Calculated properties

Calculations on Sc$_{6}$WO$_{12}$ in R$\bar{3}$, No. 148 with HSE06 yield a cell volume per atom of 11 Å³ per atom. When it is measured, the volume is 11.64 Å³/atom (diffraction).

Calculations on stillwellite-type CaBPO$_{5}$ with r²SCAN yield a crystallographic density D$_{x}$ of 3.16 g/cm3, a ΔE vs. competing phases of -11 meV per atom and a cohesive energy of 6.11 eV atom⁻¹. As measured, CaBPO5 (P3121) has a density of 3.106 g/cm³ (hexagonal).

Calculations on Si: silicon with 1 B and 3 N added, and 3 Si removed, structure 2f87d0 with our DFT code (PBEsol) yield a ΔE vs. initial structure of -0.71 eV.

With r²SCAN, we obtain for PbTh(PO$_{4}$)$_{2}$ in I$\bar{4}$m2, No. 119 an E$_{f}$ of -2.8 eV atom⁻¹.

Calculations on a crystal of SnS with sodium doping of 10^18.3 per cm³, thermally annealed at 275 °C following 400 °C growth at anion share 1 under hydrogen at 10^−2.5 bar with VASP (PBEsol) (remark: hydrogen from H2 or its compound with the anion, whichever gives it the lower chemical potential) yield a log10 of the hole concentration in cm⁻³ of 19.39 and a supersaturation expressed as a chemical potential difference of -0.446 eV.

Calculations on the 4H polytype of SiC containing 10^19.6 Al dopant atoms/cm³ after 2200 °C growth in a 10^−1 bar hydrogen ambient with anion share 1 followed by annealing at 1200 °C with VASP (PBEsol with hybrid band edges) (remark: hydrogen from H2 or its compound with the anion, whichever gives it the lower chemical potential) yield a log10 of the hole concentration in cm⁻³ of 17.19, an acceptor energy level of 0.354 eV and a supersaturation expressed as a chemical potential difference of -0.620 eV.

With rev-vdW-DF2, we obtain for ZrSBr in Pmmn, No. 59 an E$_{f}$ of -1.6 eV atom⁻¹.

Calculations on zinc-doped GaSb containing 10 mol% AlSb, with a dopant concentration of 10^18.5 cm⁻³, grown at 700 °C and anion share 1 with VASP (PBEsol with hybrid band edges) (remark: in holes, at the solubility limit) yield a log10 doping limit (cm⁻³) of 20.45.

With our DFT code (PBE), we obtain for rhodium on the (111) face of iridium (temperature 100 °C, pressure 100 Pa) (remark: counted from water less hydrogen) an O adsorbate energy of 0.70 eV.

With r2SCAN+rVV10, we obtain for Cs$_{3}$TaSe$_{4}$ in Pnma, No. 62 a crystallographic density D$_{x}$ of 4.79 g/cm3, a ΔE vs. competing phases of -175 meV per atom and a cohesive energy of 4.09 eV atom⁻¹.

Calculations on the (111) Ba$_{2}$Pa$_{6}$OsIr surface in Fm$\bar{3}$m, No. 225 with r²SCAN yield a surface energy of 0.5 J/m^2.

With r²SCAN, we obtain for NaHf$_{2}$RuAu$_{2}$ in P4/mmm, No. 123 a cell volume per atom of 19 Å³ per atom.

With r2SCAN+rVV10, we obtain for PbPo(BO3)2 in R-3 a crystallographic density D$_{x}$ of 6.70 g/cm3, a ΔE vs. competing phases of 45 meV per atom and a cohesive energy of 5.45 eV atom⁻¹.

Calculations on BaAcAl6 in Pmm2 with r²SCAN yield an E$_{f}$ of -0.3 eV atom⁻¹.

With r²SCAN, we obtain for W$_{3}$B$_{2}$ in Cmmm, No. 65 (no spin) a crystallographic density D$_{x}$ of 16.53 g/cm3 and a N(E$_{F}$) of 0.395 per eV per atom.

Calculations on NbN on 1.8 nm HfO2 and 1 nm SiO2, cap plane with 1 Sc, oxygen plane with 1 C and 2 N, second plane with 2 vacant with PBEsol yield a work per unit area to separate the interface into two free surfaces of 6.29 J/m^2.

With r2SCAN+rVV10, we obtain for KLaTe$_{2}$ in R$\bar{3}$m, No. 166 a crystallographic density D$_{x}$ of 4.69 g/cm3, a ΔE vs. competing phases of -90 meV per atom and a cohesive energy of 4.28 eV atom⁻¹.

Calculations on the (0001) PdWS$_{2}$ surface in P6$_{3}$mc, No. 186 with r2SCAN+rVV10 (remark: perhaps lowered by a distortion) yield a surface energy of 0.9 J/m^2.

With r2SCAN+rVV10, we obtain for CsAu$_{2}$Zn$_{2}$ in I4/mmm, No. 139 an E$_{f}$ of -0.1 eV atom⁻¹.

Calculations on PdSb$_{2}$F$_{14}$ in P$\bar{1}$, No. 2 with HSE06 yield a computed E$_{g}$ of 2.3 eV.

Calculations on the (101) Na$_{3}$TcO$_{5}$ surface in P4/nmm, No. 129 with r2SCAN+rVV10 yield a VBM depth below vacuum (semi-local functional) of 5.41 eV and an E$_{vac}$ − E$_{CBM}$ (semilocal DFT) of 3.57 eV.

With r²SCAN, we obtain for Al$_{2}$H$_{3}$F$_{3}$ in R32, No. 155 a magnetic moment per atom of 0.0 μB/atom.

With our DFT code (PBEsol), we obtain for Al2O3: the α-Al2O3(0001) surface with 1 O and 3 H added, structure fa7f76 a ΔE vs. initial structure of -3.01 eV.

With r²SCAN, we obtain for the (211) LaSi$_{2}$P$_{2}$N$_{7}$ surface in Pmn2$_{1}$, No. 31 (remark: may be polar) a surface energy of 1.9 J/m^2.